Fe2O3 in C2/m, monoclinic; DFT-HSE06; largest local moment: 3.97 μ_B; magnetisation μ0M: 0.00 T; energetic preference for ferromagnetism over the lowest-lying alternative ordering: -268.3 meV per magnetic atom [experiment: Fe2O3 (maghemite): saturation magnetisation = 0.54 T; Fe2O3 (α, corundum, R-3c): ordered moment = 5 μB (for Fe)]
marcasite LiO2; DFT-HSE06; calculated bandgap energy: 2.22 eV
Ta2Ni4Ir3Al6 in R-3m, rhombohedral, treated as non-magnetic; DFT-r2SCAN; theoretical density: 10.47 g/cc; E_coh: 5.82 eV atom⁻¹; density of states at the Fermi level: 0.352 per eV per atom
Ra(NO3)2 in P21/m, monoclinic; r2SCAN+rVV10; volume: 15.4 Å³ per atom
NaHf4Cu2Si4As2Se2Cl in I4/mmm, tetragonal; r2SCAN+rVV10; calculated bandgap energy: 0.00 eV
Y2SnSb in Cmcm, (111) surface; DFT-r2SCAN; E_vac − EF: 3.89 eV
TbCu2Al in Fm-3m; DFT-PBEsol; compression modulus: 105 GPa
LuZrCo2Si2 in P21/m, monoclinic, (101)-oriented surface, treated as non-magnetic; DFT-PBEsol; E_vac − EF: 3.32 eV
Ra3BaSrO(O2)4 in P4/nmm, tetragonal, (001)-oriented surface, atoms: as cut; DFT-r2SCAN; semilocal ionization energy: 4.31 eV; electron affinity χ from a semilocal functional: 1.38 eV
MgHg2Te3 in P3m1, trigonal, pH: 7; a Pourbaix diagram (r2SCAN+rVV10, with tabulated energies of ions and oxides); energy above the Pourbaix hull at pH = 7 and E = 1.23 V: 2.77 eV atom⁻¹; proportion of atoms other than O and H forming aqueous or gaseous species at 1.23 V and pH 7: 33 %; volume of O-bearing solid corrosion products normalized to the volume of material consumed (pH 7, 1.23 V): 1.2
SrLa2SnF4 in R-3m, rhombohedral; r2SCAN, with faces that a learned potential relaxed and DFT didn't; formation energy of a 5 nm nanoparticle from MLIP-relaxed slabs (no DFT relaxation): -3.136 eV atom⁻¹
Zn15Al in P-6m2, hexagonal; r2SCAN+rVV10; theoretical density: 7.28 g/cc; energy relative to competing phases: 15 meV/atom; E_coh: 1.80 eV atom⁻¹; density of states at the Fermi level: 0.16 per eV per atom
ScSb in P63/mmc, hexagonal; r2SCAN+rVV10; magnetic moment per atom: 0.00 μB per atom
monoclinic Ta6S; DFT-r2SCAN; calculated bandgap energy: 0.00 eV
ordered Na0.5Li2.5Ga3.5Al0.5SbTe6 in P1, triclinic; DFT-r2SCAN; shear modulus: 15 GPa; Young modulus: 40 GPa
La2Si2O7 in P21/c; DFT-HSE06 (remark: without LO-TO splitting); highest Γ-point phonon frequency: 1035 1/cm
ZnNiP2S6 in P21, monoclinic; r2SCAN+rVV10; sliding energy barrier: 1.18 meV/Å^2
Gd2S3 in Pnma; DFT-r2SCAN; theoretical density: 6.12 g/cc; energy relative to competing phases: -39 meV/atom; E_coh: 5.74 eV atom⁻¹ [experiment: density = 6.16 g/cm³ (type A)]
RaBaCuScO3Te in P4mm; r2SCAN+rVV10; formation energy per atom: -2.44 eV atom⁻¹
TiB2 in I41/amd; DFT-r2SCAN; compression modulus: 267 GPa [experiment: TiB2 (hexagonal, P6/mmm): bulk modulus = 256 GPa (from single-crystal elastic constants)]
Ga4GeBiAs2 in Pmm2, orthorhombic; DFT-r2SCAN; formation energy per atom: -0.17 eV atom⁻¹
CuTaSe2 in P63mc, hexagonal; r2SCAN+rVV10; shear modulus: 51 GPa; Young modulus: 134 GPa
BaLaSiO3N in Pnma, orthorhombic, (101)-oriented surface; DFT-r2SCAN; γ_surf: 0.91 J/m2
Ba2CaB2N4 in R-3m, rhombohedral; DFT-HSE06; calculated bandgap energy: 3.29 eV